CoFe$_{2}$Pt (space group Pmm2, orthorhombic), biaxial ε$_{∥}$ = +1.6%, (001) plane by PBE+rVV10L -> electronic density of states near the Fermi level (within about 0.4 eV) 0.727 states/eV per atom, spin polarization around the Fermi energy -54.12 %, maximum local spin moment 2.878 Bohr magnetons
Hf$_{2}$KO$_{6}$Sc (space group Amm2, orthorhombic) by DFT-r2SCAN (remark: doubtful: it includes the strain energy of another functional's geometry) -> heat of formation -3.4 eV per atom
HfMo$_{2}$N$_{4}$W (space group P2/m, monoclinic) by vdW-DF-cx -> electronic density of states near the Fermi level (within about 0.2 eV) 0.443 states/eV per atom
fluorite-type CoSi$_{2}$ (space group Fm-3m, cubic), under an applied pressure of 12 GPa by SCAN -> min. optical phonon freq. at Γ (imag. as negative) 368.1 1/cm
Mo$_{3}$O$_{12}$W (space group Pm, monoclinic), biaxial ε$_{∥}$ = +1%, (001) plane by rev-vdW-DF2 -> average volume per atom 13 Å^3/atom
LaPd3B (space group Pm-3m), at 8 GPa by LAK -> electronic density of states near the Fermi level (within about 0.2 eV) 0.818 states/eV per atom
BiGeSb$_{3}$Te$_{7}$ (space group P3m1, trigonal), biaxial ε$_{∥}$ = -2.4%, (0001) plane by rev-vdW-DF2 -> strain perpendicular to the (0001) plane 2.729 %
PtNiGe (space group P63/mmc) by DFT (LDA) (remark: doubtful: it includes the strain energy of another functional's geometry) -> heat of formation -0.3 eV per atom
Li$_{2}$O$_{3}$V (space group Cc, monoclinic) by DFT-PBE -> heat of formation -2.3 eV per atom
GaO$_{4}$V (space group Cmmm, orthorhombic), under an applied pressure of 15 GPa by DFT-PBEsol -> average volume per atom 9 Å^3/atom
FHfN (space group F-43m, cubic) by DFT-PBE -> min. optical phonon freq. at Γ (imag. as negative) 230.1 1/cm
S$_{3}$W (space group P-42$_{1}$m, tetragonal) by DFT (LDA) (remark: doubtful: it includes the strain energy of another functional's geometry) -> heat of formation -0.2 eV per atom
CeNiSn (space group P6$_{3}$/mmc, hexagonal), under an applied pressure of 0.5 GPa by DFT-PBEsol -> average volume per atom 21 Å^3/atom [experimental value: CeNiSn (Pnma) at ambient pressure: volume 21.77 Å³/atom (diffraction)]
BiGeMg$_{10}$ (space group C2, monoclinic), under an applied pressure of 3 GPa by DFT-PBE -> longest Ge–neighbour distance in the first coordination sphere 3.159 angstrom, relative volume variation -6.426 %
Al$_{2}$Ga$_{2}$PSb$_{3}$ (space group P3m1, trigonal), biaxial ε$_{∥}$ = -3%, (0001) plane by DFT-PBEsol -> strain perpendicular to the (0001) plane 1.463 %
O$_{4}$SiTi (space group Cmmm, orthorhombic) by DFT-PBE -> average volume per atom 9 Å^3/atom
CsNbO3 (space group R3m) by GW (G₀W₀@PBEsol) -> calculated VBM–CBM gap 5.0 eV
Ge$_{2}$SSe$_{3}$Sn$_{2}$ (space group Pm, monoclinic), under an applied pressure of 3 GPa by rev-vdW-DF2 -> average volume per atom 23 Å^3/atom
Mo4SSe7 (space group Pm) by rVV10 -> average volume per atom 21 Å^3/atom
CuMnP (space group Pnma, orthorhombic), cell parameters taken from MnNiP by optB86b-vdW -> electronic density of states near the Fermi level (within about 0.4 eV) 0.516 states/eV per atom, spin polarization around the Fermi energy -31.64 %, maximum local spin moment 1.104 Bohr magnetons
S$_{4}$Sn$_{3}$Zn (space group P3m1, trigonal) by TPSS (remark: doubtful: it includes the strain energy of another functional's geometry) -> heat of formation -0.4 eV per atom
SeSnTe (space group P3m1, trigonal) by r²SCAN+rVV10 (remark: doubtful: it includes the strain energy of another functional's geometry) -> heat of formation -0.2 eV per atom
CNTa$_{2}$ (space group P4/nmm, tetragonal), biaxial ε$_{∥}$ = +2%, (100) plane by DFT-PBE -> electronic density of states near the Fermi level (within about 0.2 eV) 0.380 states/eV per atom, ΔE vs. the undeformed cell 14.56 meV per atom, mean in-plane stress (negative in compression) 10.51 GPa
ZnHgSeTe (space group R3m), -4.5% biaxial strain in the (10-10) plane by DFT-PBE -> ΔE vs. the undeformed cell 25.45 meV per atom, mean in-plane stress (negative in compression) -2.957 GPa